Simulation summary

When rock-salt titanium(IV) carbide (-1% uniaxial strain along [111]) is calculated with PET-MAD-S 1.6 (machine-learned potential), the strain energy Es is 1.383 meV/atom and the σ (uniaxial, tension positive) is -4.203 GPa.
We ran r2SCAN0 on monoclinic Li2CrInO4 [C2/m] and found that its calculated VBM–CBM gap is 5.65 eV.
When monoclinic Zr4VWN6 [C2/m] is calculated with AM05 (remark: not the ground state), the D(E) averaged from about 0.4 eV below to about 0.4 eV above EF is 0.431 states/eV per atom, the spin polarization near EF is 17.04 % and the largest local magnetic moment (spin contribution) is 1.414 μB.
When rhombohedral Mo2GaC [R3m] is calculated with HISS, the mean atomic volume is 12.8 Å³ per atom.
When trigonal BaCaAu2Ag2 [P-3m1] is calculated with PET-OMAD-S (machine-learned potential), the mean atomic volume is 24.7 Å³ per atom.
We ran r2SCAN on trigonal Cs2LiInCl6 [P-3m1] (+1.5% uniaxial strain along [1-100]) (remark: without LO-TO splitting) and found that its highest optical phonon frequency at Γ is 342 cm^-1. As measured, unstrained Cs2LiInCl6 (R-3m) has a highest zone-centre phonon of 321 cm⁻¹ (powder, Raman).
We ran LDA on α-TiAu (+2.25% shear strain between [110] and [001]) and found that its D(E) averaged from about 0.2 eV below to about 0.2 eV above EF is 0.512 states/eV per atom, its mean Fermi speed is 4.231 10⁵ m/s, its strain energy Es is 2.682 meV/atom and its shearing stress (τ) is 2.355 GPa.
When orthorhombic Mo3WN2 [Pmm2] is calculated with r2SCAN, the D_calc is 11.54 g/cm3, the average nearest-neighbor distance is 2.118 Å, the unit-cell parameter a is 2.876 Å, the cell parameter along the b axis is 4.191 Å, the lattice parameter c is 5.964 Å and the average distance d_avg from Mo to the 2 nearest atoms is 2.118 Å.